Calculated properties

crystal	symmetry	case	theory	remark	result	observed
Ti4GaC2P	P-6m2, no. 187	-	OFR2	-	atomic volume 13.0 Å3/atom	-
SrYPtGa	Amm2, no. 38	-	DFT (LDA)	-	E_f -0.77 eV per atom	-
Ca6Se3TeS2	C2/m, no. 12	-	HLE16	doubtful	me* 0.59 m_e	-
Mg2C3	C2/m, no. 12	+3% biaxial strain parallel to (100)	DFT (r2SCAN)	-	lowest ω_opt(Γ) (< 0 if imaginary) 201.9 cm⁻¹	-
Zr2SnPtSe8	P3m1	-	DFT (LDA)	doubtful: it includes the strain energy of another functional's geometry	E_f -0.85 eV per atom	-
MgZnS2	R3m	-	DFT-PBEsol	-	calculated energy gap 2.37 eV	-
D019 Fe3Sn	P63/mmc, no. 194	-2.4% biaxial strain parallel to (0001)	r2SCAN+SOC	-	electronic density of states near the Fermi level (within about 0.2 eV) 0.515 states/eV per atom; largest local magnetic moment (spin contribution) 2.700 μ_B; maximum magnitude of the site-projected orbital moment 0.059 μ_B	unstrained Fe3Sn (P63/mmc): ordered moment 2.2 μB (for Fe, saturation magnetisation)
BeCd2ZnS4	R3m, no. 160	[11-20] axis strained uniaxially by -1.2%	DFT (r2SCAN)	without LO-TO splitting	highest phonon wavenumber at q = 0 (without LO–TO splitting) 608 cm⁻¹	-